At the r²SCAN level, CsScSe2 (C2/c) (remark: doubtful: two programs disagree under PBEsol) shows an effective mass of electrons of 1.53 m₀.
According to vdW-DF-cx, Ti₂GeN (P6₃/mmc) (remark: doubtful: it includes the strain energy of another functional's geometry) has a heat of formation of -1.37 eV/atom.
At the LDA level, CrAsSe4 (C2/m) (spins parallel) shows a calculated band gap of 0.00 eV.
At the HSE level, Na2LiSbS4 (I-4) shows a calculated minimum vertical band gap of 3.302 eV and a harmonic average of the effective mass of holes over crystal directions of 1.433 m₀.
At the OFR2 level, WNi7 (Fm-3m) (remark: doubtful) shows a largest on-site spin moment of 0.745 μ_B.
At the MACE-MPA-0 (machine-learned potential) level, Sr2Lu2O5 (P4/mmm) shows a mean atomic volume of 16.3 Å³/atom.
According to r²SCAN+rVV10, the sodium osmium chloride Na₂OsCl₆ (R3̄) (-1.5% biaxial strain in the (0001) plane) has a net magnetization of 0.22 μB per atom.
According to HSE, 2H delafossite YCuO₂ (-1.5% biaxial strain in the (0001) plane) has a lattice constant a of 3.469 angstrom, a lattice parameter c of 11.51 angstrom, a density ρ of 5.105 g/cm³, a mean nearest-neighbour (NN) spacing of 1.936 angstrom, a shortest center-to-vertex distance in the Cu coordination polyhedron of 1.827 angstrom and a first-shell Cu bond distance (max.) of 1.827 angstrom. In the lab, unstrained YCuO2 (P63/mmc) shows a = 3.522, c = 11.42 Å (powder).
At the r²SCAN level, the Ru-Ag-Cu compound Ru₃AgCu₄ (P2/m) (on the lattice of Co3AgCu4) shows an electronic density of states near the Fermi level (within about 0.2 eV) of 0.843 states/eV per atom.
At the GGA-PBEsol level, the Y-Cu-Al compound YCu₄Al₂ (I4/mmm) (-3.6% biaxial strain in the (001) plane, other dimensions held) shows an electronic density of states near the Fermi level (within about 0.2 eV) of 0.368 states/eV per atom, a total energy per atom referenced to zero strain of 41.48 meV atom⁻¹ and an average in-plane normal stress (+ tensile, − compressive) of -13.71 GPa.
At the r²SCAN+rVV10 level, Sc₆SeTe₈ (P3m1) shows a heat of formation of -1.44 eV/atom.
At the GGA-PBEsol level, RuPd3Ge2Si2 (P4mm) shows a density ρ of 8.967 g/cm³, a mean nearest-neighbour (NN) spacing of 2.481 angstrom, a lattice constant a of 3.343 angstrom, a lattice parameter c of 10.30 angstrom and a mean distance d_avg of the 10 nearest atoms from the Ru site of 2.689 angstrom.